1. Ca4Au [Pm-3m]: HSE06 DOS within ~0.2 eV of E_F 0.946 states/eV per atom
2. S [P42/mnm]: r2SCAN+D3(BJ)+SOC DOS within ~0.2 eV of E_F 0.511 states/eV per atom
3. Hf2Ti2N3 [Imm2]: PBEsol compression modulus 236 GPa
4. LaRu2SiP [I4mm]: PBEsol theoretical band gap 0.0 eV
5. Mg2Sc6C [Fm-3m]: LDA (remark: doubtful: the average over energy may be far from the value at the Fermi level itself, and can even change the other way) DOS within ~0.2 eV of E_F 1.402 states/eV per atom
6. PbVO2 [R-3m]: PBEsol total magnetic moment per atom 0.4 μB/atom
7. tetragonal MnN, under uniaxial strain of +3% in the [110] direction, other dimensions fixed: MACE-MPA-0 (machine-learned potential) (remark: doubtful) maximum zone-centre phonon frequency ω_max of the modelled cell 335.5 1/cm, strain energy 4.329 meV per atom, σ (uniaxial, tension positive) 5.068 GPa
8. GaNiPt [P6_3/mmc]: r2SCAN (remark: doubtful: the average over energy may be far from the value at the Fermi level itself, and can even change the other way) DOS within ~0.2 eV of E_F 0.375 states/eV per atom
9. In3Ag3TeSe5 [Cm]: optB88-vdW DOS within ~0.4 eV of E_F 0.362 states/eV per atom
10. Hf2Cu3Ga [R-3m]: PBEsol compression modulus 146 GPa
11. hexagonal perovskite NiBaO3, -3% uniaxial deformation along [0001]: r2SCAN (remark: without LO-TO splitting) ω_max(Γ) 677 1/cm
12. Bi2PbCd [I-42d]: PBEsol DOS within ~0.4 eV of E_F 0.280 states/eV per atom, maximum zone-centre phonon frequency ω_max of the modelled cell 131.7 1/cm
13. BiMgCa2As [Cmc2_1]: LDA theoretical smallest valence-to-conduction band gap at the same k-point 0.667 eV
14. K3P [P6_3/mmc], (0001) biaxial strain, ε = +3.6%: HSE06 theoretical smallest valence-to-conduction band gap at the same k-point 0.720 eV
15. GaSeBr [P2_1/m], in the unit cell of GaSeCl: SevenNet-0+D3(BJ) (machine-learned potential) (remark: doubtful: it relaxed to a cell whose proportions differ from the given one's by over 8%; without LO-TO splitting) ω_max(Γ) 312 1/cm
16. HfBa2S2Se2 [I4/mmm], (001) biaxial strain, ε = +1.2%: r2SCAN theoretical smallest valence-to-conduction band gap at the same k-point 1.066 eV
17. Ag2MgSiS4 [Pmn2_1]: WC (remark: doubtful: it includes the strain energy of another functional's geometry) formation enthalpy -0.7 eV atom⁻¹
18. Zn2MnBa2As2O2 [I4/mmm], (001) biaxial strain, ε = +0.5%: r2SCAN+rVV10 mean atomic volume 19 Å³ per atom
19. In2TaTi3 [P4/mmm], under 7.5 GPa: HSE06 mean atomic volume 17 Å³ per atom
20. CaGa2O4 [Fd-3m]: PBEsol c44 75.90 GPa, ν_H 0.380
21. SnCa2O4 [Pbam]: PET-OMat-S (machine-learned potential) directionally averaged lattice thermal conductivity κ_L at room temperature 8.185 W m-1 K-1, lattice thermal conductivity (κ_xx + κ_yy + κ_zz)/3 at room temperature with one isotope per element 8.296 W m-1 K-1
22. wurtzite CdSe [P63mc], -2% biaxial strain in the (10-10) plane: PBEsol mean atomic volume 28 Å³ per atom; vs observed: unstrained CdSe (P63mc): volume = 28.05 Å³/atom (diffraction)
23. Be2SbN3 [Cmc2_1]: r2SCAN ρ 5.182 g cm⁻³, avg. NN distance r_NN 1.799 Å, unit-cell parameter a 9.116 Å, b 5.200 Å, c 4.916 Å, mean Sb-site bond distance (CN = 4) 2.001 Å
24. PbNa2S2 [P-3m1]: LDA mean atomic volume 23 Å³ per atom
25. In5N2P2As [R3m], (0001) biaxial strain, ε = +1.6%: r2SCAN lowest optical phonon frequency at Γ (imaginary shown as negative) 34.92 1/cm
26. Sn2Pd3Mg2 [R3m]: PET-OMAD-S (machine-learned potential) mean atomic volume 18 Å³ per atom
27. Mg2BaO3 [Immm], under 4 GPa: PET-OMAD-S (machine-learned potential) directionally averaged lattice thermal conductivity κ_L at room temperature 10.01 W m-1 K-1, lattice thermal conductivity (κ_xx + κ_yy + κ_zz)/3 at room temperature with one isotope per element 10.23 W m-1 K-1
28. AgRu2Mg3 [P4/mmm]: SevenNet-l3i5 (machine-learned potential) Hill-averaged shear modulus G_H 31.11 GPa, Hill-averaged Young's modulus 84.27 GPa, c11 113.8 GPa, c12 87.84 GPa, c13 75.54 GPa, c33 169.4 GPa
29. Ru2Sc3Mg [P4/mmm]: PBEsol ρλ along the c-axis 11.34 10⁻¹⁶ Ω m²
30. NiTiZr2 [P4mm]: PBEsol c13 106.2 GPa, c33 147.7 GPa, c44 52.75 GPa, directionally averaged bare plasma frequency 3.644 eV, free-carrier plasma energy in the ab plane 3.822 eV, ħω_p,c 3.261 eV
31. Mn4MgSe2Te3 [I-4m2]: HISS theoretical band gap 2.1 eV
32. Sr2PbSe3 [P-3m1]: AM05 formation enthalpy -1.5 eV atom⁻¹